| compound | space group | case | functional | remark | volume [Å³ per atom] | measured |
|---|---|---|---|---|---|---|
| orthorhombic O<sub>5</sub>V<sub>2</sub> | Pmmn | (100) plane strained biaxially by -1.5% | LDA | doubtful: it relaxed to a cell whose proportions differ from the given one's by over 8% | 11.4 | unstrained O5V2 (Pmmn): volume = 12.80 Å³/atom (292 K, diffraction) |
| orthorhombic Cd<sub>2</sub>S<sub>5</sub>SeTe<sub>2</sub>Zn<sub>6</sub> | Cmm2 | (001) plane strained biaxially by -1% | PBE | - | 24.0 | - |
| HfGeO4 | I41/a | - | PBE | - | 10.5 | volume = 10.34 Å³/atom (diffraction) |
| orthorhombic HfO<sub>8</sub>TiV<sub>2</sub> | Cmm2 | uniaxial strain ε = +2.4% along [100] | MACE-MPA-0 (machine-learned potential) | - | 11.2 | - |